First-principles data

compound  symmetry  system  expt.  functional  remark  result
SrAl2Te4  I422  -  -  PET-OMAD-S (machine-learned potential)  -  V/N 32 Å³/atom
Li2Ga2Se3Te  C2  -  -  PET-MAD-S 1.6 (machine-learned potential)  -  wavenumber of the lowest-lying optical phonon at the Brillouin zone centre (negative if imaginary) 63.23 cm^-1
Zr6Al2GaC3  C2/m  -1% equibiaxial strain in (001)  -  r2SCAN+SOC  -  V/N 17 Å³/atom
Ge7S2Se2Te3  R-3m  -  -  PBEsol  -  G_H 46.86 GPa; Hill-averaged Young's modulus 112.5 GPa; c11 120.8 GPa; c12 28.00 GPa; c13 41.35 GPa; c33 101.3 GPa
TlMgBiBr6  P312  -  -  AM05  -  ΔH_f -1.2 eV atom⁻¹
NbSnS2Se2  P-3m1  -2.4% equibiaxial strain in (0001)  -  r2SCAN+D3(BJ)  without LO-TO splitting  highest Γ-point phonon frequency 385 cm^-1
Mg3TaN3  Cmcm  -  -  LDA+SOC  -  V/N 13 Å³/atom
Be2CdSSe2  Cmc21  constrained to the Be2ZnSSe2 lattice  -  evGW@r2SCAN  -  calculated E_g 4.6 eV
MgCdHgS3  Cm  -  -  LDA  -  calculated E_g 1.0 eV
FeSi  P6/mmm  -  FeSi (cubic B20, P213): highest zone-centre phonon = 436 cm⁻¹ (Raman scattering)  r²SCAN  without LO-TO splitting  highest Γ-point phonon frequency 459 cm^-1
ScIrRhSi2  I-4m2  -  -  PBEsol  -  bulk modulus B 189 GPa
ordered CaAs0.25P2.75  P1  -  -  PET-OMat-S (machine-learned potential)  -  bulk modulus B 33 GPa
K2CaMgF6  Fm-3m  -  -  LDA  doubtful  directional harmonic mean hole mass ⟨1/m_h*⟩⁻¹ 3.016 m_0
LaY3TeSe3At4  Cm  -  -  rVV10  doubtful: it relaxed to a cell whose proportions differ from the given one's by over 8%  ΔH_f -1.6 eV atom⁻¹
TaNbO2Br4I2  Cm  +0.8% uniaxial strain along [001]  -  r2SCAN+D3(BJ)  -  lattice parameter a 14.06 Å; unit cell dimension b 3.834 Å; cell length c 12.19 Å; density 5.186 g/cm³; mean nearest-neighbour distance 2.328 Å; minimum first-shell coordination distance d_min of Br 2.436 Å
Ta2Rh2In  I4/mmm  -  -  PET-OMAD-S (machine-learned potential)  without LO-TO splitting  highest Γ-point phonon frequency 192 cm^-1
Ba2SrIn2  P-3m1  -  -  HISS+SOC  -  V/N 43 Å³/atom
GaBNAs  P-6m2  -1% equibiaxial strain in (0001)  -  LDA  -  V/N 15 Å³/atom
ZrSn3O8  Immm  -  -  HSE06  -  calculated E_g 3.5 eV
ordered Ba0.5Sr0.5Zn2  P6/mmm  -  -  PBEsol  -  c33 40.91 GPa; c44 5.97 GPa; direction-averaged Drude plasma frequency 4.664 eV; Drude plasma frequency for light polarized in the basal plane 5.114 eV; ħω_p,c 3.601 eV; mean ρ_0 × λ over crystal directions 13.18 10⁻¹⁶ Ω m²
AuRhO2  P63/mmc  -  -  r²SCAN  -  electron band mass 0.55 m_0
SrCaNCl  P63mc  -  -  PBEsol  -  wavenumber of the lowest-lying optical phonon at the Brillouin zone centre (negative if imaginary) 49.60 cm^-1; average high-frequency dielectric constant 4.780; orientationally averaged refractive index in the long-wavelength limit 2.186; Δn (n_e − n_o) -0.102
Li2BiSbSe4  P2/m  -  -  evGW0@PBEsol  -  calculated E_g 1.3 eV
MoO2I2  C2/c  -  -  r2SCAN+rVV10  -  lattice parameter a 17.23 Å; unit cell dimension b 3.955 Å; cell length c 7.417 Å; density 5.136 g/cm³; mean nearest-neighbour distance 2.147 Å; angle between the a and c axes of the conventional cell 102.4 deg